DFT results

NbAs2 (niobium diarsenide) (C2/m, no. 12), biaxially strained by +1.2% in the (001) plane; PBEsol; computed band gap 0.00 eV; vs measured: unstrained NbAs2 (C2/m): band gap 0 eV (a metal, no gap)
Ge3PbTe4 (R3m, no. 160), at p = 3 GPa; QSGW; computed band gap 0.75 eV